First-principles data

When Ag2MnGeSe4 in I-4, No. 82 is calculated with r²SCAN, the lowest optical vibration at Γ is 19 cm⁻¹.

We ran r²SCAN on kotulskite (PdTe) and found that its volume is 21.7 Å³/atom. As measured, it has a volume of 21.17 Å³/atom (diffraction).

We ran r²SCAN on KNi2Ga9 in P-62m and found that its formation energy is -0.24 eV/atom.

We ran r²SCAN on TiNbB2 in Amm2, No. 38 and found that its root-mean-square Fermi velocity is 4.88 10⁵ m/s.

When In3GaO6 in Ia-3 is calculated with r²SCAN, the density is 6.91 g/cm³, the energy above competing phases is 39 meV/atom and the cohesive energy is 4.58 eV/atom.

We ran r²SCAN on In3PTe3 in Cc, No. 9 and found that its bulk modulus is 35 GPa.

When trigonal Y2O2S is calculated with phonons at Γ and the response to a field (r2SCAN+rVV10), the static permittivity, as AMSET was given it is 12.9 and the polar phonon's effective energy is 60 meV.

We ran r2SCAN with independent particles and r2SCANh's gap, at long wavelengths on wolframite-type ZnMoO4 (gap: own, wavelength: 589, thickness: 500) and found that its long-wave refractive index by independent particles is 2.385 and its long-wave birefringence by independent particles is 0.201.

When MgZrO3 in R-3, No. 148 is calculated with r2SCANh, the electronic permittivity is 3.72, the lowest optical vibration at Γ is 178 cm⁻¹ and the highest vibration at Γ, with the longitudinal shift is 750 cm⁻¹.

When Ca2HgZnS4 in I-42m, No. 121 is calculated with HSE, the calculated least direct gap is 2.67 eV, the density is 3.69 g/cm³ and the energy above competing phases is 187 meV/atom.

When Ta3VSe6 in P6322, No. 182 is calculated with Meep, on r2SCAN+rVV10, the wire-grid extinction ratio at 365 nm is 23.5 dB and the wire-grid transmittance at 365 nm is 68 %.

We ran G0W0 from r2SCAN on Mg2Sn2As3P in C2, No. 5 and found that its electrons' onset of fast impact ionisation by G0W0 is 5.14 eV, its calculated band gap by G0W0, as the ionisation rates use it is 1.62 eV, its holes' onset of fast impact ionisation by G0W0 is 3.6 eV and its lifetime of electrons 15 eV above the conduction bottom by G0W0 is 0.46 fs.

When GaS in R-3m, No. 166 is calculated with r2SCAN+D4, the calculated band gap of a free layer is 2.99 eV.

When BeCdSi2As4 in I-4, No. 82 (temperature: 600, bands: hse06, carriers: holes, doping: 19) is calculated with strained cells' levels (r2SCAN, without spin-orbit coupling), the holes' deformation potential is 2.4 eV.

We ran r2SCAN+rVV10 on the (331) surface of KNa2Sb in Fm-3m and found that its surface energy is 0.45 J/m2.

When beta-NaFeO2-type LiGaSe2 is calculated with AMSET without the carriers' screening of phonons (r2SCAN's bands fitted to HSE06's, with spin-orbit coupling), the share of polar phonons in the pure crystal's scattering of electrons at 600 K is 96 %, the ratio of the best axis's peak power factor with electrons at 600 K by AMSET to the worst axis's at that doping is 1.8, the peak power factor with electrons at 600 K by AMSET along the best axis is 3.4 μW/(cm K²), the conductivity with 10¹⁹ electrons per cm³ at 600 K by AMSET is 52 S/cm and the mobility with 10¹⁹ electrons per cm³ at 600 K by AMSET is 32 cm²/(V s).